compound; symmetry; case; method; mean atomic volume [Å³/atom]; experiment
8H-ZnS; P63mc, hexagonal; biaxial ε_∥ = +1.2%, (0001) plane; PET-OMat-S (machine-learned potential); 20.6; unstrained ZnS (8-layer polytype, P63mc): volume 19.71 Å³/atom (diffraction)
SiO2; C2, monoclinic; at 5 GPa; PET-OMat-S+D3(BJ) (machine-learned potential); 15.3; SiO2 (P3221) at ambient pressure: volume 12.56 Å³/atom (298 K, diffraction)
chalcopyrite GaCuS2; -; -; DFT (PBE); 19.5; volume 18.75 Å³/atom (diffraction)
GeBi2S2Te2; Cm, monoclinic; -; MACE-MPA-0 (machine-learned potential); 31.2; -
ferroelectric NbLiO3; R3c, rhombohedral; biaxial ε_∥ = -1.2%, (11-20) plane; PET-MAD-S 1.6 (machine-learned potential); 10.4; unstrained NbLiO3 (R3c): volume 10.62 Å³/atom (293 K, diffraction)
Zn2SbBr; R3m, rhombohedral; -; PBE+D3(BJ); 28.6; -
Ge5Si; Imm2, orthorhombic; biaxial ε_∥ = +0.75%, (001) plane; DFT-LDA; 21.6; -
Ga3AsSb2; I-4m2, tetragonal; -; DFT (PBEsol); 26.6; -
cubic PbHfO3; Pm-3m; -; PET-OMAD-S (machine-learned potential); 13.9; PbHfO3 (Pbam): volume 14.10 Å³/atom (100 K, diffraction)
K2NiF4-type Ca2GeO4; -; -; DFT (PBEsol); 11.6; Ca2GeO4 (Pnma): volume 14.46 Å³/atom (295 K, diffraction)
ScNbVMo; Pm; -; DFT (PBE); 17.1; -
anti-Ruddlesden-Popper Sr4P2O; I4/mmm; -; PET-OMAD-S (machine-learned potential); 25.6; -